Calculated properties

At the MS2 level, L12 PtFe₃ shows a V/N of 12.5 Å³ per atom. In experiments on it, the volume is 12.97 Å³/atom (diffraction). According to r2SCAN+D3, MAX-phase V₂GeC has a compression modulus of 206 GPa. Experiment gives it a bulk modulus of 165 GPa (MAX phase).